DFT results

According to rev-vdW-DF2, Sb2PTe3I3 [P31m] has an average volume per atom of 34.5 Å3/atom.
According to r²SCAN, LiAlW<sub>2</sub>Si<sub>3</sub>N<sub>8</sub> [Pm] has an average volume per atom of 10.5 Å3/atom.
At the r²SCAN level, Ni<sub>2</sub>GaAs [Pmc2<sub>1</sub>] shows an average volume per atom of 13.4 Å3/atom.
According to r²SCAN+U, TlFeO2 [P212121] has an average volume per atom of 16.5 Å3/atom.
At the r²SCANh level, half-Heusler LaAuPb shows an average volume per atom of 29.0 Å3/atom.
According to r²SCAN, β-NaFeO2-type magnesium silicon nitride has an average volume per atom of 10.6 Å3/atom.
At the r²SCAN+U level, Mn<sub>2</sub>FeO<sub>3</sub> [C2/m] shows an average volume per atom of 10.7 Å3/atom.
At the r²SCAN+rVV10 level, potassium pentavanadate [P-1] shows an average volume per atom of 14.7 Å3/atom. As measured, K3V5O14 (P31m) has a volume of 14.72 Å³/atom (100 K, diffraction).